RPBE run on Ca4LaO(BO3)3 (Cm) finished: enthalpy of formation = -2.83 eV per atom
QSGW run on Cs3Sb2Br9 (P-3m1), structure relaxed with r2SCAN+rVV10 finished: calculated energy gap = 3.77 eV; vs experimental value: optical gap 2.31 eV (layered vacancy-ordered perovskite, powder, UV-vis reflectance)
r2SCAN+rVV10 run on monoclinic Cu2GeS3 finished: isotropic shear modulus = 36.8 GPa, Young's modulus of a randomly oriented polycrystal = 96.6 GPa, orientation-averaged Poisson's ratio = 0.313, C11 = 149 GPa, C12 = 60.6 GPa, C13 = 51.7 GPa
HSE06+D3 run on BN (F-43m) finished: static εr = 6.6; vs experimental value: static permittivity 7.1 (300 K, infrared reflectivity)
rVV10 run on InVO4 (Cmcm) finished: C33 = 137 GPa, C44 = 43.1 GPa, C66 = 32.5 GPa
r2SCAN+D4 run on marcasite-type RuAs2 (Pnnm) finished: calculated energy gap = 0.57 eV; vs experimental value: band gap 0.8 eV
r2SCANh run on Mn3Sn (P63/mmc) finished: C33 = 124 GPa, C44 = 42.1 GPa, C66 = 41.6 GPa; vs experimental value: C33 165.3 GPa (hexagonal kagome, antiferromagnetic, single crystal, 300 K, resonant ultrasound spectroscopy), C44 52 GPa (hexagonal kagome, antiferromagnetic, single crystal, 300 K, resonant ultrasound spectroscopy), C66 50.8 GPa (hexagonal kagome, antiferromagnetic, single crystal, 300 K, resonant ultrasound spectroscopy)
GGA-PBE run on AuI (P42/ncm) finished: enthalpy of formation = -0.08 eV per atom; vs experimental value: formation enthalpy 0 eV/atom (powder, 298.15 K, evaluated thermochemical table)
r2SCAN+D4 run on thortveitite-type Mn2P2O7 (C2/m) finished: m_spin(Mn) = 4.21 Bohr magnetons
HSE06+D3 run on LiZnPO4 (Cc) finished: optical dielectric constant = 2.51
SCAN run on Mn2SiO4 (Pnma) finished: C33 = 258 GPa, C44 = 48.7 GPa, C66 = 39.9 GPa
PBE+D3 run on La2O2(SO4) (C2/c) finished: enthalpy of formation = -2.79 eV per atom
r2SCAN+D3 run on BaMn2Sb2 (I4/mmm) (remark: D3 may have made this false) finished: P-wave velocity = 3.50 km s⁻¹, transverse acoustic velocity = 1.96 km s⁻¹, TD = 214 K; vs experimental value: Debye temperature 207 K (tetragonal ThCr2Si2-type, calorimetric, PPMS calorimetry)
BLYP run on andradite (Ca3Fe2Si3O12) finished: B0 = 128 GPa; vs experimental value: bulk modulus 158.8 GPa (andradite, 298 K)
rev-vdW-DF2 run on wurtzite ZnO (P63mc) finished: C33 = 210 GPa, C44 = 36.0 GPa, C66 = 39.5 GPa; vs experimental value: C33 210.9 GPa (single crystal, 300 K), C44 42.5 GPa (at room temperature, on a single crystal), C66 44.29 GPa (wurtzite)
r²SCAN run on Bi2Ge3O9 (P63/m) finished: enthalpy of formation = -1.63 eV per atom
LC-ωPBE run on Ba2YInTe5 (Cmc21), structure relaxed with r2SCAN+rVV10 finished: calculated min. direct gap = 5.66 eV; vs experimental value: band gap 1.36 eV (powder, diffuse reflectance)
r2SCANh run on LaIr2 (Fd-3m) finished: lattice parameter a = 7.683 Å; vs experimental value: a = 7.686 Å (C15 Cu2Mg type)
LDA run on HfAg (P4/nmm) finished: lattice parameter a = 3.365 Å, c = 6.433 Å
revPBE run on double perovskite Ba2MgWO6 (Fm-3m) (remark: of the electrons alone, at long wavelengths) finished: index of refraction (n) = 2.11, double refraction = 0.000
HSE06+D3 run on orthorhombic LuFeO3 (Pnma) finished: calculated energy gap = 3.69 eV; vs experimental value: optical gap 2.06 eV (orthorhombic perovskite, powder, direct-transition Tauc fit, UV-vis absorbance)
LDA run on Zr5Ge3 (P63/mcm) finished: cell volume per atom = 18.9 Å3/atom
B3LYP run on double perovskite Ba2NiWO6 finished: lattice parameter a = 8.162 Å; vs experimental value: a = 8.067 Å (powder XRD)
revTPSS run on pyrite-type RhSe2 (Pa-3) finished: m_spin(Rh) = 0.00 Bohr magnetons
r2SCAN+D4 run on C15 NbCr2 (Fd-3m) finished: m_spin(Nb) = 0.00 Bohr magnetons, m_spin(Cr) = 0.00 Bohr magnetons
r2SCAN+D3 run on Ba2V4Te3O18 (C2/c) finished: enthalpy of formation = -2.27 eV per atom
HSE run on FeSi-type RuGe finished: enthalpy of formation = -0.44 eV per atom
GGA-PBEsol run on zircon-type LuPO4 (I41/amd) finished: calculated min. direct gap = 5.98 eV; vs experimental value: band gap 8.3 eV
r²SCAN run on berthierite (FeSb2S4) finished: enthalpy of formation = -0.34 eV per atom; vs experimental value: formation enthalpy -256.2 kJ/mol (298.15 K, critical compilation of equilibrium and calorimetric data)
MS2 run on ε-FeSi (P213) finished: m_spin(Fe) = 0.00 Bohr magnetons
optB86b-vdW run on CeIn3 (Pm-3m) finished: cell volume per atom = 25.4 Å3/atom; vs experimental value: volume 25.80 Å³/atom (diffraction)
optB88-vdW run on spinel FeCr2S4 (Fd-3m) finished: m_spin(Fe) = 2.91 Bohr magnetons, m_spin(Cr) = 2.55 Bohr magnetons; vs experimental value: ordered moment 4.2 μB (for Fe, at 4.2 K, by neutron diffraction, on a powder), ordered moment 2.9 μB (for Cr, at 4.2 K, by neutron diffraction, on a powder)